With G₀W₀@PBE, we obtain for the tin niobium oxide SnNb2O6 [C2/c] (on the r2SCAN structure) a computed least direct gap of 3.19 eV. With PBE0, we obtain for KY(TeO3)2 [Pnma] a computed least direct gap of 5.15 eV. With vdW-DF3-opt2, we obtain for 312 MAX phase Ti3GeC2 (remark: the same as without the splitting, since it is a metal in vdW-DF3-opt2) a highest phonon at Γ with LO-TO splitting of 669 cm⁻¹. With DFT-HSE06, we obtain for CaFeSi2O6 hedenbergite a volume of 11 Å³ per atom. As measured, it has a volume of 11.35 Å³/atom (diffraction). With PBE+D3, we obtain for alpha-V2O5 [Pmmn] a lattice constant a of 3.545 Å, a lattice constant b of 11.592 Å and a lattice constant c of 4.406 Å. When it is measured, a = 11.512, b = 4.371, c = 3.564 Å (alpha, orthorhombic layered, Pmnm setting, X-ray diffraction, on the paper's own axes). Calculations on MnP-type CoP with DFT (LDA) yield an isotropic shear modulus of 127 GPa, an isotropic Young's modulus of 324 GPa, an isotropic Poisson's ratio of 0.270, an elastic constant C11 of 415 GPa, an elastic constant C12 of 172 GPa and an elastic constant C13 of 144 GPa. Calculations on sperrylite (PtAs2) with B3LYP yield a bulk modulus of 133 GPa. When it is measured, the bulk modulus is 220 GPa (high-pressure equation of state). Calculations on rock salt PbSe [Fm-3m] with vdW-DF2 yield a volume of 33 Å³ per atom. Measurements on PbSe (Fm-3m) find a volume of 28.67 Å³/atom (298 K, diffraction).